r²SCAN gives Hf2ZrNi4Si4 (hafnium zirconium nickel silicide) (space group Immm) (-1% uniaxial strain parallel to [001]) a largest Ni–ligand distance in the first coordination shell of 2.786 angstrom and a strain averaged over the two transverse directions of 0.223 %.
PBEsol+U gives intermetallic NdZnIn3 (space group I4mm) a density of states within about 0.2 eV of the Fermi energy of 0.891 states/eV per atom, a spin polarization near the Fermi level of 71.11 % and a largest single-site spin moment (m_max) of 3.137 μB.
r2SCAN-L predicts that Fe (space group Fm-3m) (remark: doubtful: the cell isn't fully relaxed) has a volume per atom of 10 Å³/atom. As measured, it has a volume of 11.58 Å³/atom (diffraction).
TM gives hexagonal ε-NbN (external pressure of 6 GPa) a density of states within about 0.2 eV of the Fermi energy of 0.510 states/eV per atom.
PBEsol+DMFT predicts that CoPt7 (space group I4/mmm) (+1.6% biaxial strain in the (001) plane, other dimensions held) has a largest long-lived d-shell local moment in the paramagnetic state of 1.837 μB and a largest unscreened (instantaneous) d-shell local moment of 2.019 μB.
vdW-DF-C09 predicts that Tl4HClBr2 (space group P2/m) has a bulk modulus of 21 GPa.
TPSS gives BaZnGa2Ge (barium zinc gallium germanide) (space group I-4m2) a density of states within about 0.2 eV of the Fermi energy of 0.298 states/eV per atom.
SevenNet-l3i5 (machine-learned potential) gives BaRu2Ge2 (space group Fddd) a volume per atom of 22 Å³/atom.
DFT-LDA predicts that CH4 (space group I-43m) has an energy at which optical absorption first reaches 10 per micrometre of 8.137 eV, a reflectivity at 589 nm of 4.904 %, a refractive index at 589 nm of 1.569, a k at 589 nm of 0.000, a refractive index at 193 nm of 1.764 and a k at 193 nm of 0.000.
SOGGA11 predicts that β-MoSi2 (space group P6222) (+3% uniaxial strain parallel to [0001]) has a volume per atom of 14 Å³/atom. When unstrained MoSi2 (I4/mmm) is measured, the volume is 13.42 Å³/atom (diffraction).
r²SCAN gives intermetallic TiCo2Ga (space group Fm-3m) a density of states within about 0.2 eV of the Fermi energy of 0.336 states/eV per atom, a mean carrier speed at the Fermi energy of 4.188 10⁵ m/s, a spin polarization near the Fermi level of 78.73 %, a G_Hill of 100.7 GPa, an E_Hill of 256.5 GPa and an elastic modulus C11 of 283.2 GPa.
HSE06+D3(BJ) gives C14H10N4Se4 (space group P-1) (external pressure of 1 GPa) a density of states within about 0.4 eV of the Fermi energy of 0.109 states/eV per atom.
SevenNet-0 (machine-learned potential) gives Mg2Cd3ZnSe6 (magnesium cadmium zinc selenide) (space group P2/m) a G_Hill of 18.18 GPa, an E_Hill of 45.55 GPa, a Hill-averaged Poisson ratio of 0.252, a longitudinal acoustic velocity (polycrystalline average) of 3.146 km s⁻¹, a speed of sound (shear waves, polycrystal) of 1.810 km s⁻¹ and a θ_D^el of 210.2 K.
r²SCAN predicts that W4Ir2PtAg (space group Pmm2) (-1% biaxial strain in the (001) plane) has a volume per atom of 15 Å³/atom.
GGA-PBEsol predicts that Ge5SSe3Te (space group R3m) (R3m order with 29% unlike pairs) has a volume per atom of 22 Å³/atom.
PET-OMat-S (machine-learned potential) predicts that CrMg4STe4 (space group I-4) (remark: doubtful: it relaxed to a cell whose proportions differ from the given one's by over 8%) has a bulk modulus of 38 GPa.
PET-OMat-S (machine-learned potential) predicts that Pt5NiSb (platinum nickel antimonide) (space group P4/mmm) has a volume per atom of 17 Å³/atom.
MACE-MPA-0 (machine-learned potential) gives MgTiO3 (magnesium titanium oxide) (space group P4mm) a ΔE_f of -2.9 eV atom⁻¹. In the lab, MgTiO3 (R-3) shows a formation enthalpy of -1571.1 kJ/mol, or -3.2567 eV/atom (298 K).
r²SCAN gives Hf2GaN (hafnium gallium nitride) (space group R3m) a ΔE_f of -1.2 eV atom⁻¹.
GGA-PBEsol predicts that NpSi2 (space group C2/c) (+1.2% uniaxial strain along [010]) has a largest Np–ligand distance in the first coordination shell of 3.052 angstrom and a strain averaged over the two transverse directions of -0.198 %.
WC gives tetragonal TiSrO3 (space group I4/mcm) a volume per atom of 12 Å³/atom. When it is measured, the volume is 11.84 Å³/atom (diffraction).
GGA-PBEsol predicts that CaSb2RuO6 (space group R3) (-3% uniaxial strain parallel to [0001]) has a density of states within about 0.2 eV of the Fermi energy of 0.436 states/eV per atom, a spin polarization near the Fermi level of -85.82 %, a largest single-site spin moment (m_max) of 1.086 μB, a total energy per atom referenced to zero strain of 1.799 meV atom⁻¹ and a uniaxial stress (tension positive) of -1.401 GPa.
DD-RSH-CAM predicts that YPb2SbO6 (space group Fm-3m) (cell parameters taken from Ba2YSbO6) has a calculated band-gap energy of 4.3 eV.
HSE gives AlBiO3 (aluminum bismuth oxide) (space group C2/m) (under biaxial strain of -1% in the (001) plane) a calculated band-gap energy of 3.5 eV.